Calculated properties

Calculations on Ti3S2Se4 [P3m1] with BEEF-vdW yield an atomic volume of 23.0 Å³ per atom.

Calculations on B2 N1 Rh2 Sr1 [I4/mmm] (under an applied pressure of 5 GPa) with r²SCAN yield an atomic volume of 12.2 Å³ per atom.

With MACE-MPA-0 (machine-learned potential), we obtain for Sb1 Zr2 [I4/mmm] an atomic volume of 22.5 Å³ per atom.

With PBEsol, we obtain for Lu5Co4Cu [P4/mmm] an atomic volume of 16.9 Å³ per atom.

Calculations on half-Heusler MgPtSb [F-43m] with LDA yield an atomic volume of 20.5 Å³ per atom.

Calculations on B2 RhAl ((110) plane strained biaxially by -3%) with CHGNet 0.3.0 (machine-learned potential) yield an atomic volume of 13.2 Å³ per atom.

Calculations on Ru1 Sr1 Zn1 [P-6m2] with PET-OMat-S (machine-learned potential) yield an atomic volume of 23.5 Å³ per atom.

With PET-OMAD-S (machine-learned potential), we obtain for Al5 N3 P2 [R-3m] an atomic volume of 10.9 Å³ per atom.

When unstrained Cu2 S4 Si1 Zn1 (Pmn21) is measured, the volume is 18.26 Å³/atom (296 K, diffraction). With PET-MAD-S 1.6+D3(BJ) (machine-learned potential), we obtain for Cu2 S4 Si1 Zn1 [Pc] ((001) plane strained biaxially by -0.75%) an atomic volume of 17.5 Å³ per atom.

With LDA, we obtain for Co1 Cu4 Ta1 [F-43m] an atomic volume of 11.7 Å³ per atom.

Calculations on Mg2 Rh1 [I4/mcm] with BEEF-vdW yield an atomic volume of 19.0 Å³ per atom.

With PET-OMAD-S (machine-learned potential), we obtain for Ge1 Hf1 O8 Si2 [Cmm2] (under an applied pressure of 3 GPa) an atomic volume of 9.2 Å³ per atom.

With r2SCAN+D3(BJ), we obtain for ordered GaSe0.75S0.25 [P63mc] an atomic volume of 23.8 Å³ per atom.

Calculations on K2BeO2 [I4/mmm] with SCAN+rVV10 yield an atomic volume of 17.7 Å³ per atom.

Calculations on N3 Ta1 Ti1 V1 [P-6] with r²SCAN yield an atomic volume of 10.4 Å³ per atom.

With PBEsol, we obtain for CsKNb2O6 [R3m] an atomic volume of 13.8 Å³ per atom.

Calculations on InGa2P3 [P3m1] (-1.6% biaxial strain in the (0001) plane) with PET-MAD-S 1.6+D3(BJ) (machine-learned potential) yield an atomic volume of 21.2 Å³ per atom.

Calculations on Br4 Ga1 In2 Na1 [P2/m] with MACE-MPA-0 (machine-learned potential) yield an atomic volume of 34.1 Å³ per atom.

Calculations on Cd2 Rb2 S4 Sr1 [C2/m] with r2SCAN+D3(BJ) yield an atomic volume of 28.2 Å³ per atom.

Calculations on Al3 Cu2 Sr1 [P6/mmm] with BEEF-vdW yield an atomic volume of 18.4 Å³ per atom.

With PET-MAD-S 1.6 (machine-learned potential), we obtain for Zr3Nb5Pd2 [Amm2] an atomic volume of 18.7 Å³ per atom.

Calculations on Ba1 Ru2 Sn1 [R-3m] with r2SCAN+D3(BJ)-ATM yield an atomic volume of 26.4 Å³ per atom.

With r2SCAN+SOC, we obtain for Sc1 Ta3 [P63/mmc] an atomic volume of 19.6 Å³ per atom.

With HSE06, we obtain for ordered In0.25Al0.75P0.5As0.5 [R3m] (under an applied pressure of 2 GPa) an atomic volume of 22.3 Å³ per atom.

Calculations on ordered Hf0.5Ti2.5Fe2Ni [I4/mmm] with PBEsol yield an atomic volume of 13.1 Å³ per atom.

When unstrained Ba1 F6 Si1 (R-3m) is measured, the volume is 13.08 Å³/atom (diffraction). Calculations on Ba1 F6 Si1 [R-3m] (+3% strain applied along the [0001] axis) with r2SCAN+SOC yield an atomic volume of 13.3 Å³ per atom.

Calculations on SnGe2 [P-3m1] (+0.5% biaxial strain in the (0001) plane) with LDA yield an atomic volume of 25.7 Å³ per atom.

With PBEsol, we obtain for LaYNb4Ru6 [I4/mmm] an atomic volume of 17.2 Å³ per atom.

With r²SCAN, we obtain for Co4 Ni1 Sc5 [P4/mmm] (+1.6% strain applied along the [100] axis) an atomic volume of 15.7 Å³ per atom.

Calculations on Ca1 I1 N1 Sr1 [P63mc] with r²SCAN yield an atomic volume of 24.9 Å³ per atom.

Calculations on ordered Ga0.75Al0.25As0.5Sb0.5 [Pmm2] ((100) plane strained biaxially by +0.8%) with r²SCAN yield an atomic volume of 26.1 Å³ per atom.

With HSE06, we obtain for α-NaFeO2-type SrHfN2 an atomic volume of 14.1 Å³ per atom.